1. Ge1 Mg1 O4 Zn1 (space group C2/m, monoclinic): HSE06@PBE calculated widest gap in the density of states around E_F 3.987 eV, calculated E_LUMO − E_HOMO 3.987 eV
2. PdNi (space group Pmmn), (100) surface, 9.4 Å film: EAM (force field) surface energy γ 1.81 J m⁻²
3. Ga2AlAs2Sb (space group P3m1), (11-20) surface, 6.2 Å film: r2SCAN calculated minimum direct band gap 0.600 eV
4. Ca1 O3 Se1 (space group Pnma, orthorhombic), (110) surface, 7.8 Å film: PET-MAD-S 1.6+D3(BJ) (machine-learned potential) surface energy γ 0.69 J m⁻²
5. PbSnSe2 (space group R-3m), neutral Pb-on-Sn antisite, 28-atom cell, from the pure elements: PBE (remark: doubtful: it includes the strain energy of another functional's geometry) defect formation energy -0.19 eV
6. Cd6 Mg2 S3 Se4 Te1 (space group Cm, monoclinic): MACE-MPA-0+D3(BJ) (machine-learned potential) G_H 13.13 GPa, Young's modulus (Voigt–Reuss–Hill average) 36.02 GPa, ω_max(Γ) of the simulation cell 316.0 cm^-1, mixing enthalpy with respect to Pm MgCd3Se2Te2 and Pm MgCd3Se2S2 0.691 meV atom⁻¹, Poisson's ratio (Voigt–Reuss–Hill average) 0.371, polycrystalline P-wave velocity 3.668 km s⁻¹
7. aluminum indium gallium oxide (AlInGa2O6) (space group Cm, monoclinic): LDA electron band mass 0.24 m_e
8. hafnium titanium nitride (HfTiN2) (space group P-6m2, hexagonal), Ti-site Sn, 1 in 9: PBEsol unit cell dimension a 3.043 Å, lattice constant c 5.277 Å, average of the 6 shortest interatomic distances from the doping site 2.210 Å, change in cell volume per atom 1.829 %
9. Nb2CN (space group R-3m), (11-20) surface, 6.3 Å film: PBE (remark: doubtful: it includes the strain energy of another functional's geometry) surface energy γ 2.63 J m⁻²
10. S3 Sb4 Se1 Te2, neutral Te vacancy (6-fold site) in a sheet, 20-atom cell: PBEsol (remark: doubtful) net μ_spin per cell 0.211 Bohr magnetons, largest on-site spin moment 0.025 Bohr magnetons
11. 2H-WTe2, freestanding sheet, 1 layer: HSE06@PBE calculated band gap 1.53 eV [measured: WTe2 (1T' monolayer, Pmn21): band gap 0.06 eV (monolayer, film, doped, ARPES)]
12. B27 TiSi, (100) surface, 6.5 Å film: PBE surface energy γ 2.29 J m⁻²
13. potassium carbide (KC) (space group Immm, orthorhombic), (100) surface, 11.7 Å film: PBE+D3(BJ) (remark: doubtful: it includes the strain energy of another functional's geometry) surface energy γ 0.40 J m⁻²
14. HfZrO4 (space group P21/c): PBEsol mean bond length at the Hf site for 6-fold coordination 2.078 Å
15. AlGaSe2, sheet: PBE average nearest-neighbor distance ⟨d_NN⟩ 2.466 Å, vertical height h between the lowest and highest atoms 4.867 Å, unit cell dimension a 6.582 Å, mean bond length at the Ga site for 4-fold coordination 2.529 Å, mean bond length at the Al site for 4-fold coordination 2.468 Å
16. In2Ga4ScAlO12 (space group P1): r2SCAN (remark: doubtful: it includes the strain energy of another functional's geometry) formation energy -2.28 eV/atom
17. intermetallic AlCu (space group R-3m, rhombohedral), (10-11) surface, 9.6 Å film: rev-vdW-DF2 (remark: doubtful: it includes the strain energy of another functional's geometry) surface energy γ 1.10 J m⁻²
18. Ge1 Ni2 Si1 Ti2 (space group Pmn21, orthorhombic), (100) surface, 3.7 Å film: PBEsol near-Fermi-level density of states (DOS, window half-width ≈ 0.2 eV) 0.915 states/eV per atom
19. La1 O4 Sb1 (space group Pbcn, orthorhombic), (010) surface, 12.9 Å film: PBE+D3 electron affinity χ 2.82 eV
20. low cristobalite (SiO2), (001) surface, 7.0 Å film: WC calculated minimum direct band gap 3.683 eV [measured: bulk SiO2 (P42/mnm): optical gap 8.75 eV (single crystal, 290 K, optical absorption threshold)]
21. tantalum nitride (TaN) (space group P-62m, hexagonal): AM05 (remark: doubtful: it includes the strain energy of another functional's geometry) formation energy -1.47 eV/atom [measured: TaN (phase not stated): formation enthalpy -252.3 kJ/mol (298 K)]
22. Al1 As1 In2 P2 (space group P3m1, trigonal), (11-20) surface, 4.2 Å film: PBE surface energy γ 0.49 J m⁻²
23. Al3B4N6P (space group Imm2), C substituting for N (site 4 of 6), 8.33% C: PBE+D4 near-Fermi-level density of states (DOS, window half-width ≈ 0.4 eV) 0.096 states/eV per atom
24. CaMnBi2 (space group P4/nmm), (100) surface, 9.1 Å film: PBE (remark: not the ground state) near-Fermi-level density of states (DOS, window half-width ≈ 0.2 eV) 0.650 states/eV per atom, spin polarization ratio near the Fermi energy 25.36 %, largest on-site spin moment 3.386 Bohr magnetons
25. Cd4 S3 Se1 (space group P-43m, cubic), S-site Sb, 1 in 12: PBE+D3 net μ_spin per cell 0.960 Bohr magnetons, largest on-site spin moment 0.412 Bohr magnetons
26. GaAlPSb (space group P3m1): PBEsol bulk modulus 62 GPa
27. Ge4 Si3 Sn1 (space group P3m1, trigonal), neutral Si interstitial, 32-atom cell: LDA displacement d_max of the most displaced host atom 1.948 Å
28. tungsten carbide (W2C) (space group P-31m, trigonal): PBE unit cell dimension a 5.253 Å, lattice constant c 4.769 Å [measured: a = 5.184, c = 4.721 Å (ε-Fe2N type, powder, quenched from 2370-2670 K, neutron diffraction)]
29. C1 Sc2 Se1 (space group R-3m, rhombohedral), (11-20) surface, 3.5 Å film: revPBE electron affinity χ 2.41 eV
30. Si2GeSn (space group Cm), neutral Si-on-Sn antisite (site 2 of 3), 36-atom cell: PBE avg. 1NN radial relaxation around the defect (+ outward, − inward) -0.176 Å, displacement d_max of the most displaced host atom 0.184 Å
31. tungsten molybdenum sulfide (W3MoS8) (space group Imm2, orthorhombic): LDA calculated widest gap in the density of states around E_F 0.803 eV, calculated E_LUMO − E_HOMO 0.803 eV [measured: Mo0.25W0.75S2 (alloy, P63/mmc): optical gap 1.9 eV (1 layer, reflectance contrast at room temperature)]
32. gallium aluminum nitride (GaAl4N5) (space group Imm2, orthorhombic): PBE+D3(BJ) (remark: doubtful: it includes the strain energy of another functional's geometry) formation energy -1.33 eV/atom